Calculated properties

Ag$_2$VPO$_6$ (No. 12), biaxially strained by -1% in the (010) plane by r²SCAN (remark: without LO-TO splitting) → highest zone-center phonon 1071 cm⁻¹
SrGaP (P4/nmm) by PBEsol (remark: without LO-TO splitting) → highest zone-center phonon 361 cm⁻¹
BeZn$_2$STe$_2$ (No. 186), biaxially strained by -3% in the (11$\bar{2}$0) plane by PET-OMAD-S (machine-learned potential) (remark: without LO-TO splitting) → highest zone-center phonon 596 cm⁻¹
Ag3Ga (Pm-3m), -0.8% biaxial strain in the (111) plane by PBEsol (remark: without LO-TO splitting) → highest zone-center phonon 179 cm⁻¹
LaTlS2 (R-3m) by r²SCAN (remark: without LO-TO splitting) → highest zone-center phonon 243 cm⁻¹
cassiterite (SnO$_2$), [001], [110] shear strain component = +3.6% by r²SCAN (remark: without LO-TO splitting) → highest zone-center phonon 764 cm⁻¹; vs expt.: unstrained SnO2 (rutile, P42/mnm): highest zone-centre phonon 779.5 cm⁻¹ (powder, 80 K, Raman spectroscopy)
PtAl$_4$ (No. 166), fixed NiAl$_4$ cell by PBEsol (remark: without LO-TO splitting) → highest zone-center phonon 399 cm⁻¹
Pd$_2$AgSb (No. 225) by HISS (remark: without LO-TO splitting) → highest zone-center phonon 160 cm⁻¹